DFT results

Si_Ga in a sheet of GaInSSe (substituted fraction x = 1/9) was studied in r2SCAN (remark: doubtful), where its electron work function equals 4.19 eV.
Cd_Al (site 1 of 3) in Al6Fe (Cmcm, No. 63) (substituted fraction x = 1/24) was studied in r2SCAN, where its ΔE_sub equals 0.89 eV.
Within LDA, the (110) facet of C2PtU2 (I4/mmm, No. 139) (4.9 Å thick layer) is found to have an average DOS within approximately ±0.2 eV of the Fermi level of 2.573 states/eV per atom, a spin polarisation near the Fermi level of 73.84 % and a largest single-site spin moment (m_max) of 1.230 μB.
Within r2SCAN+D3(BJ), Mo2WVSe5Te3 (Pm) is found to have a theoretical density of 7.458 g/cc, a mean NN distance of 2.554 Å, an a of 5.873 Å, a cell length b of 3.391 Å, a unit-cell parameter c of 13.46 Å and a lattice parameter β (conventional cell) of 90.35 degrees.
Within HISS, a sheet of SnO (Pca21) (2 layers) is found to have a calculated minimum direct band gap of 3.244 eV and a harmonic average of the effective mass of holes over crystal directions of 1.910 m0. Experimentally, bulk SnO (P4/nmm) has a smallest direct gap of 2.27 eV.
Within BEEF-vdW, Bi5InMg6 (P-1, No. 2) is found to have an average DOS within approximately ±0.4 eV of the Fermi level of 0.374 states/eV per atom.
Within PBEsol, Al4Ni3Ru (P4/mmm, No. 123) is found to have an average DOS within approximately ±0.4 eV of the Fermi level of 0.456 states/eV per atom.
Within HSE06, Ta substituting for Sn in Cd2SnSiAs4 (I-4) (1 in 4) (remark: doubtful) is found to have a calculated largest eigenvalue gap in the neighborhood of the Fermi level of 0.606 eV.
Within PBEsol, a (100) thin film of AgMgSr6 (approximately 9 Å in thickness, {110}-oriented in the parent tetragonal frame, indium in place of the outermost magnesium) is found to have an electron work function of 2.77 eV.
The (110) surface of Ti3FeN (Cmcm) (8.6 Å film) was studied in PBEsol, where its average DOS within approximately ±0.2 eV of the Fermi level equals 0.815 states/eV per atom.
Within MACE-MPA-0 (machine-learned potential), BrCl6CsCuK (I-4m2, No. 119) is found to have a formation energy per atom of -1.12 eV per atom.
Within HSE06, CaCu4In8 (C2/m) is found to have an average DOS within approximately ±0.4 eV of the Fermi level of 0.280 states/eV per atom.
V substituting for Cu in Cu2HgSiS4 (Pmn21) (1 in 8) was studied in r2SCAN, where its a equals 7.667 Å, its cell length b equals 6.401 Å, its unit-cell parameter c equals 6.340 Å, its ⟨d⟩ from the doped site to its 4 NNs equals 2.444 Å and its per-atom volume change ΔV/V_0 equals 1.088 %.
V_Cu (q = 0) (site 4 of 6) in Al4Cu9 (P-43m, No. 215) (52-atom supercell, Al-rich conditions) was studied in HSE06 (remark: doubtful: it includes the strain energy of another functional's geometry), where its defect formation enthalpy ΔH_f equals 0.51 eV.
Within optB88-vdW, AgAlGaLiS4 (I-4, No. 82) is found to have a calculated E_gap of 2.24 eV.
Bi2O6Zn (P-31m, No. 162) was studied in GW (G0W0 from HSE06), where its calculated largest eigenvalue gap in the neighborhood of the Fermi level equals 1.317 eV and its calculated energy gap between occupied and unoccupied states equals 1.317 eV. In the lab, Bi2O6Zn (P42/mnm) shows a band gap of 1.7 eV (powder, optical band gap).
The (11-20) facet of AlHRbSb (R3m, No. 160) (13.1 Å thick layer) was studied in PBEsol, where its calculated E_gap equals 1.12 eV.
Ge_Ga in Ga2MgSrZn (I-4m2, No. 119) (substituted fraction x = 1/10) was studied in r2SCAN+SOC (remark: doubtful: it includes the strain energy of another functional's geometry), where its ΔE_sub equals -0.36 eV.
Within r2SCAN, Al3ScZr12 (P4/mmm, No. 123) is found to have an average DOS within approximately ±0.4 eV of the Fermi level of 0.993 states/eV per atom.
The (110) facet of Mn2ZnZr3 (P4/mmm, No. 123) (4.5 Å thick layer) was studied in WC, where its average DOS within approximately ±0.2 eV of the Fermi level equals 1.298 states/eV per atom, its spin polarisation near the Fermi level equals -22.04 % and its largest single-site spin moment (m_max) equals 1.977 μB.
Within PBEsol, the (001) facet of HgKSe (C2/m, No. 12) (21.7 Å thick layer) is found to have an IP of 3.27 eV.
BaFeP (P4/nmm, No. 129) was studied in PBEsol, where its c33 equals 38.43 GPa, its c44 equals 2.96 GPa and its Poisson's ratio (Voigt–Reuss–Hill average) equals 0.291.
Ca_Sr in GePRu2Sr (I4mm, No. 107) (20% Ca substitution) was studied in r2SCAN, where its a equals 4.165 Å, its unit-cell parameter c equals 10.44 Å, its ⟨d⟩ from the doped site to its 22 NNs equals 3.499 Å and its per-atom volume change ΔV/V_0 equals -1.926 %.
Ga2In2N5Sc (Cm, No. 8) was studied in r2SCAN, where its incompressibility equals 159 GPa.